ordered RuCl2.5Br0.5 (Amm2, No. 38), -3% biaxial strain parallel to (001)
functional: PBE+D3(BJ)
calculated band gap: 0.0 eV

AuAlTeSe (Pmm2, No. 25), under an applied pressure of 4 GPa
functional: PBE0
calculated band gap: 0.4 eV

In3Sb (Pmm2, No. 25), -1.2% biaxial strain parallel to (100)
functional: GGA-PBE
calculated band gap: 0.0 eV

CaMgSi (Pnma, No. 62)
functional: HSE
remark: doubtful: the step to a band edge, which was taken from another method's bands, may not hold here
calculated band gap: 0.3 eV
expt.: band gap = 0.26 eV (photoemission)